formula; space group; case; theory; remark; result; experimental value
rhombohedral CdPbSSe; R3m, no. 160; -; MACE-MPA-0 (machine-learned potential); -; "Hill-averaged shear modulus GH 18.08 GPa; modulus of elasticity (Hill average) 48.35 GPa; elastic modulus C11 73.71 GPa; elastic modulus C12 40.82 GPa; elastic modulus C13 35.82 GPa; elastic modulus C33 73.06 GPa"; -
monoclinic Ge6Ni4Y3; P21/m, no. 11; -; GGA-PBE; -; max. atomic spin moment ms 0.000 μB; -
rutile TiO2; P42/mnm; +1.5% biaxial strain in the (001) plane; GGA-PBEsol; -; volume 11 Å³/atom; unstrained TiO2 (P42/mnm): volume 10.41 Å³/atom (diffraction)
SSeSn; -; sheet; HSEsol; -; electron affinity (EA) 5.2 eV; -
hexagonal GeNi4Pt; P-6m2, no. 187; -; BLYP; doubtful: it includes the strain energy of another functional's geometry; formation energy 0.0 eV atom⁻¹; -
hexagonal Ge3Hf3N8; P-6, no. 174; -2% equibiaxial strain in (0001); GGA-PBE; -; "hole effective mass mh* harmonically averaged over directions 1.461 mₑ; strain energy Es 9.781 meV atom⁻¹; mean in-plane normal stress in the tension-positive convention -4.988 GPa"; -
zircon-type BO4Ta; -; -; GGA-PBEsol; -; "frequency of the lowest Γ-point optical mode (negative values denote imaginary frequencies) 152.7 1/cm; ε∞ (isotropic average) 5.190; orientationally averaged refractive index in the long-wavelength limit 2.278; signed birefringence (nε − nω) -0.007"; -
rhombohedral ordered Hf0.6Zr0.4O2; R-3m, no. 166; +3% equibiaxial strain in (10-10); GGA-PBEsol; -; volume 11 Å³/atom; -
orthorhombic AgO3TeTl; Iba2, no. 45; -; rev-vdW-DF2; -; calculated electronic band gap 2.0 eV; -
TiMoCoAl; Pmmm; +1.5% biaxial strain in the (010) plane; r²SCAN+rVV10; -; volume 14 Å³/atom; -
SeTeW; -; sheet, biaxial in-plane strain ε = +1.5%; GGA-PBEsol; doubtful; electron affinity (EA) 3.4 eV; -
GaInAs2; F-43m; -; GGA-PBEsol; -; volume 25 Å³/atom; -
trigonal HfN3TiV; P-3m1, no. 164; P-3m1 ordering, 0% unlike pairs; SevenNet-l3i5 (machine-learned potential); -; energy relative to the P3m1 ordering -45.47 meV atom⁻¹; -
trigonal C7GeSn8; P3m1, no. 156; +0.8% equibiaxial strain in (0001); rev-vdW-DF2; -; "lattice parameter a 3.662 Å; unit cell dimension c 24.49 Å; density 6.458 g/cm3; average nearest-neighbor distance 2.229 Å; shortest C–neighbor distance in the first coordination shell 2.197 Å; largest C–ligand distance in the first coordination shell 2.230 Å"; -
α-CsSnI3; Pm-3m; +1.2% uniaxial strain along [111]; r²SCAN; -; volume 49 Å³/atom; unstrained CsSnI3 (Pnma): volume 43.59 Å³/atom (300 K, diffraction)
Nb2PtCu; P4/mmm; -; SevenNet-l3i5 (machine-learned potential); -; frequency of the lowest Γ-point optical mode (negative values denote imaginary frequencies) 102.1 1/cm; -
InGaSb2; Cm; -; r²SCAN; -; near-Fermi-level density of states (DOS, window half-width ≈ 0.2 eV) 0.382 states/eV per atom; -
ScTaO4; I-4m2; -; MACE-MPA-0+D3(BJ) (machine-learned potential); -; frequency of the lowest Γ-point optical mode (negative values denote imaginary frequencies) 101.5 1/cm; -
hexagonal Pb2W; P6422, no. 181; -; r²SCAN; -; "elastic modulus C33 206.4 GPa; elastic modulus C44 40.46 GPa; VRH Poisson's ratio 0.344; vL (polycrystal) 3.192 km/s; S-wave velocity of the polycrystalline material 1.556 km/s; θD from elastic constants 185.4 K"; -
hexagonal Ag2CoCu; P-6m2, no. 187; +0.5% equibiaxial strain in (0001); PET-OMat-S (machine-learned potential); -; "strain energy Es 0.475 meV atom⁻¹; mean in-plane normal stress in the tension-positive convention 1.015 GPa"; -
α-Sc; -; -; GGA-PBEsol; -; "near-Fermi-level density of states (DOS, window half-width ≈ 0.2 eV) 1.916 states/eV per atom; average Fermi velocity 2.446 10⁵ m/s; Hill-averaged shear modulus GH 34.44 GPa; modulus of elasticity (Hill average) 86.10 GPa; elastic modulus C11 107.1 GPa; elastic modulus C12 38.97 GPa"; shear modulus 29.1 GPa (hexagonal), Young's modulus 74.4 GPa (hexagonal), C11 98.6 GPa (single crystal, 300 K), C12 44.8 GPa (single crystal, 300 K)
rhombohedral ordered Cd0.5Hg0.5Se; R3m, no. 160; -; PET-OMat-S (machine-learned potential); -; frequency of the lowest Γ-point optical mode (negative values denote imaginary frequencies) 26.86 1/cm; -
PSi; -; sheet, biaxial in-plane strain ε = -2%; GGA-PBEsol; -; calculated electronic band gap 1.7 eV; -
In3As2Sb; I-4m2; -; PBE+D4; -; volume 31 Å³/atom; -